Simulation summary

PET-MAD-S 1.6 (machine-learned potential) predicts that beta-TaNO has a volume of 11 Å³/atom. In the lab, TaNO (P21/c) shows a volume of 10.76 Å³/atom (diffraction).
DFT-HSE06 predicts that monoclinic ordered K0.4Li0.6I (C2/m) has a volume of 35 Å³/atom.
DFT (LDA) gives tetragonal Al3Os4Si (P4/mmm) a density of states within about 0.2 eV of the Fermi level of 0.568 states/eV per atom.
PBEsol0 gives cubic Mg3NSb (Pm-3m) a computed smallest direct gap of 2.241 eV. Experimentally, Mg3NSb (Pm-3m) has a smallest direct gap of 1.3 eV (film, 295 K, optical absorption onset).
BEEF-vdW predicts that cubic SrGeBr6 (Fm-3m) (remark: without LO-TO splitting) has a highest zone-center phonon of 182 cm-1.
DFT-PBEsol gives orthorhombic ordered Sr0.5Ca0.5Y2Ag2Au (Imm2) a volume of 24 Å³/atom.
SevenNet-0 (machine-learned potential) predicts that Sn3PO4F3 (R3) has a formation energy of -2.1 eV/atom.
DFT (LDA) predicts that cubic ordered Sc0.25In0.75N (P-43m) has a volume of 15 Å³/atom.